With DFT-HSE06, we obtain for Sc3ZnC (Cmcm) a volume of 18.3 Å³ per atom.

Calculations on Zn substituting for Al (site 1 of 3) in ordered Ga0.4Al0.6N (R3m) (1 in 21) with DFT-HSE06 yield a calculated widest gap near the Fermi level of 3.985 eV and a calculated gap between filled and empty levels of 0.000 eV. Experiment gives Ga0.4Al0.6N (alloy, wurtzite, P63mc) a band gap of 4.72 eV (film, 295 K, optical transmission).